Simulation summary

Pt4AuCu (P4/mmm, no. 123) by DFT-HSE06 => D(E) averaged from about 0.4 eV below to about 0.4 eV above E_F 0.759 states/eV per atom
W4Ni9 (R-3m, no. 166), neutral Ni vacancy (6-fold site), 52-atom cell by DFT-PBEsol => D(E) averaged from about 0.4 eV below to about 0.4 eV above E_F 1.126 states/eV per atom
SrCaNiZn (R3m), neutral Zn vacancy, 28-atom cell by DFT-HSE06 => D(E) averaged from about 0.4 eV below to about 0.4 eV above E_F 0.523 states/eV per atom
Cu7Al (Fm-3m, no. 225) by r2SCAN+SOC => D(E) averaged from about 0.4 eV below to about 0.4 eV above E_F 0.280 states/eV per atom
Zr5Ru (P4/mmm, no. 123) by DFT-PBEsol => D(E) averaged from about 0.4 eV below to about 0.4 eV above E_F 1.107 states/eV per atom
Sr4Ni4Sn2SiGe5 (Cm, no. 8) by DFT (LDA) => D(E) averaged from about 0.4 eV below to about 0.4 eV above E_F 0.496 states/eV per atom
C15 NbCr2 (Fd-3m) by rev-vdW-DF2 => D(E) averaged from about 0.4 eV below to about 0.4 eV above E_F 1.137 states/eV per atom
Au7Ag5 (C2/m, no. 12) by r2SCAN+SOC => D(E) averaged from about 0.4 eV below to about 0.4 eV above E_F 0.259 states/eV per atom
SrAu3Sn2 (C2/m, no. 12) by DFT-r2SCAN => D(E) averaged from about 0.4 eV below to about 0.4 eV above E_F 0.300 states/eV per atom
paramelaconite (Cu4O3) by EV93 => D(E) averaged from about 0.4 eV below to about 0.4 eV above E_F 0.384 states/eV per atom, near-E_F spin polarization 11.07 %, largest atomic spin magnetic moment 0.381 μ_B; vs observed: ordered moment = 0.46 μB (single crystal, for Cu, single-crystal neutron diffraction)
Ca2IrAgC (P4/mmm), Pt substituting for Ag, 1 in 6 by DFT-HSE06 => D(E) averaged from about 0.4 eV below to about 0.4 eV above E_F 0.267 states/eV per atom
Y8Si3PTe4 (R-3m, no. 166) by DFT-PBEsol => D(E) averaged from about 0.4 eV below to about 0.4 eV above E_F 0.237 states/eV per atom
NiAs-type AlP (P63/mmc) by DFT (LDA) => D(E) averaged from about 0.4 eV below to about 0.4 eV above E_F 0.194 states/eV per atom
Ba2IrO4 (I4/mmm), Br substituting for O (next to 1 Ir), 1 in 20 by DFT-r2SCAN => D(E) averaged from about 0.4 eV below to about 0.4 eV above E_F 0.433 states/eV per atom
Os2O2BrCl3 (C2, no. 5) by DFT (LDA) (remark: doubtful) => D(E) averaged from about 0.4 eV below to about 0.4 eV above E_F 0.248 states/eV per atom
AuNi5Te8 (I-4m2, no. 119), neutral Ni vacancy (6-fold site), 28-atom cell by TASK => D(E) averaged from about 0.4 eV below to about 0.4 eV above E_F 0.588 states/eV per atom
Zr6SiSb2 (P31m, no. 157), Nb incorporated on the Zr sublattice (12-fold site), 1 in 18 by DFT-HSE06 => D(E) averaged from about 0.4 eV below to about 0.4 eV above E_F 0.500 states/eV per atom
tungsten digermanide (WGe2) (I4/mmm, no. 139), Ta incorporated on the W sublattice, 1 in 9 by r2SCAN+D3(BJ)-ATM => D(E) averaged from about 0.4 eV below to about 0.4 eV above E_F 0.251 states/eV per atom
Pt3TeS3Se2 (P3m1), neutral F interstitial, 36-atom cell by r2SCAN+D3(BJ) => D(E) averaged from about 0.4 eV below to about 0.4 eV above E_F 0.147 states/eV per atom
Ti2ZnN (P63/mmc, no. 194), Ni incorporated on the Zn sublattice, 1 in 8 by DFT-HSE06 => D(E) averaged from about 0.4 eV below to about 0.4 eV above E_F 0.365 states/eV per atom
L12 titanium trialuminide, Pt incorporated on the Al sublattice, 1 in 24 by optB88-vdW => D(E) averaged from about 0.4 eV below to about 0.4 eV above E_F 0.484 states/eV per atom
Hf3Ti7Ga3Sb3 (P-62m), neutral Hf-on-Ga antisite, 32-atom cell by DFT-HSE06 => D(E) averaged from about 0.4 eV below to about 0.4 eV above E_F 0.514 states/eV per atom
Ca2AgC (Cmcm) by vdW-DF3-opt2 => D(E) averaged from about 0.4 eV below to about 0.4 eV above E_F 0.683 states/eV per atom
Ta3Pd2 (I4/mmm, no. 139) by r2SCAN+SOC => D(E) averaged from about 0.4 eV below to about 0.4 eV above E_F 0.701 states/eV per atom